Computed values

Within r2SCAN+rVV10, Pb3Pt2 in P-3m1 is found to have a computed energy gap of 0.00 eV. the C defect in Al22Ga22In4N48 (−1% strain) was studied in HSE (32% exact exchange), where its energy of formation from the unstrained binaries equals 65 meV per cation. Within RPBE, the (111) facet of Ir6Zr2B in Fm-3m is found to have an E_ads(H) from RPBE of -0.57 eV, an E_ads(S) from RPBE of -2.02 eV and a RPBE adsorption energy difference E_ads(H) − E_ads(S) of 1.45 eV. Within DFT-PBE, Ti4N5 in C2/m is found to have a formation enthalpy of -1.49 eV per atom. ordered Rb0.5Na0.5MgH3 in P4/mmm was studied in r2SCANh, where its magnetic moment equals 0.00 μ_B/atom. Within DFT (r2SCAN), anti-rutile dititanium nitride is found to have a volume per atom of 12.3 A^3/atom. Experimentally, it has a volume of 12.37 Å³/atom (diffraction). Within DFT (r2SCAN), Zr5Te4 in I4/m is found to have a formation enthalpy of -0.96 eV per atom. Within DFT (r2SCAN), Ca3S2F2 in R-3m is found to have a formation enthalpy of -3.20 eV per atom. 3C-SiC, doped with 10^19.3 cm⁻³ Al, grown at 1350 °C with anion share 1 and 10^−1 bar of hydrogen was studied in VASP (PBEsol with hybrid band edges) (remark: hydrogen from H2 or its compound with the anion, whichever gives it the lower chemical potential), where its log10 of the hole concentration in cm⁻³ equals 19.21, its acceptor depth equals 0.0839 eV, its log10 of the compensating charge concentration in cm⁻³ equals 16.93 and its dopant supersaturation equals 0.270 eV. Within DFT-PBE, NaNi2P2 in I4/mmm is found to have a calculated density of 4.81 g/cc, a cohesive energy of 4.04 eV per atom and an electronic DOS g(E_F) of 0.56 per eV per atom. Si: silicon with 1 Na added and 3 Si removed, in charge state −1, structure c7d139 was studied in our DFT code (PBEsol), where its energy change from the start equals 0.01 eV. Within DFT (r2SCAN), AcMg2PdSi in I4/mmm is found to have a calculated density of 6.12 g/cc, an E_compound − E_competing phases of 38 meV per atom, a cohesive energy of 3.73 eV per atom and an electronic DOS g(E_F) of 0.33 per eV per atom. Within r2SCAN+rVV10, the (001) facet of RuCoBaAs2 in I-4m2 (no spin) is found to have a specific surface energy of 0.89 J m⁻². Co2UGe2 in I4/mmm was studied in DFT (r2SCAN), where its calculated density equals 10.39 g/cc, its E_compound − E_competing phases equals -89 meV per atom, its cohesive energy equals 4.94 eV per atom and its electronic DOS g(E_F) equals 0.49 per eV per atom. KRhP in P4/nmm (compare: mixture) was studied in DFT (LDA), where its DFT-LDA atomic volume equals 24.79 A^3/atom and its formation energy in the local density approximation equals -0.684 eV per atom. Within r2SCAN+rVV10 with independent particles and HSE06's gap, at long wavelengths, AlCuSiTe4 in I-4 (gap: HSE06, wavelength: 589, thickness: 500) is found to have a static refractive index in the independent-particle approximation of 3.03 and a static birefringence Δn (IPA) of 0.146. Within r2SCAN+U, Ni3LiO6 in C2/m is found to have a formation enthalpy of -1.05 eV per atom. Within HSE (33% exact exchange) defect energies in mass action, 10^18 cm⁻³ Li-doped ZnTe from growth at 925 °C and anion share 1 is found to have a log10 of the hole concentration in cm⁻³ of 18.13, a log₁₀ of the solubility C_sol in cm⁻³ of 20.31 and a dopant supersaturation of -0.759 eV. NaCl-type calcium monotelluride was studied in DD-RSH-CAM with spin-orbit coupling, where its computed energy gap equals 2.43 eV. In the lab, it shows an optical gap of 4.1 eV. 10^18.7 cm⁻³ Si-doped AlSb from growth at 525 °C and anion share 0.4 was studied in our DFT code (r2SCAN) (remark: in holes, at the solubility limit), where its base-10 logarithm of the doping limit per cm³ equals 18.32. Within RPBE, Ir/Re/Ru(0001), 150 °C, 100 Pa is found to have a lowest swap energy with the first subsurface layer of 0.34 eV and an E_act for OH + H of 0.51 eV. Within DFT (r2SCAN), MgSrSi in Pnma is found to have a volume per atom of 25.3 A^3/atom. 29 nm of Si with 3×10¹⁹ cm⁻³ P on 3×10¹⁷ cm⁻³ Ga, after 0.21 s at 1250 °C was studied in our DFT code (PBEsol), where its R_□ equals 835 Ω/sq and its active dopant concentration at the surface equals 2.94 10¹⁹ cm⁻³. W2AuBiO8 in C2/c was studied in DFT (r2SCAN), where its computed energy gap equals 2.33 eV. 0.8 µm of In2AsP, doped to 1e15 cm⁻³ was studied in VASP (mBJ), where its voltage at breakdown equals 31.6 V, its log10 of the tunneling current at the breakdown voltage equals -5.72 A/cm², its impact-ionization threshold energy of electrons E_th,e equals 3.02 eV and its v_drift of electrons at breakdown equals 0.459 10⁷ cm/s. the C defect in Al38Ga6In4N48 (−1% strain) was studied in VASP (PBEsol, Makov-Payne), where its (+1/−1) charge transition level (CTL) depth equals 0.521 eV, its effective correlation energy U equals 0.532 eV and its Franck-Condon ionization energy equals 0.993 eV. Within r2SCAN, against HSE06's band edges, a substitutional La impurity at the Sr site in SrCsH3 in Pm-3m is found to have a deepest defect level measured from the nearest band edge of 1.08 eV and a dopant donor ionization energy E_C − E_D of 1.08 eV. The (0001) facet of ThBa2P2 in P-3m1 was studied in r2SCAN+rVV10, where its specific surface energy equals 0.35 J m⁻². The (100) facet of Heusler InAu2La in Fm-3m was studied in DFT-PBE, where its specific surface energy equals 0.87 J m⁻². bismuth sulphate in R-3 was studied in G0W0@r2SCAN (with r2SCAN's spin-orbit coupling added), where its computed lowest direct energy gap at the G0W0 level including spin–orbit interaction equals 6.02 eV and its computed ΔE_g (direct minus fundamental, SOC-corrected G0W0) equals 0.00 eV. The (001) facet of Mo4LiB4 in P-4m2 was studied in r2SCAN+rVV10, where its work function equals 2.98 eV. AlIr2Ba2 in C2/c was studied in DFT-PBE, where its formation enthalpy equals -0.35 eV per atom.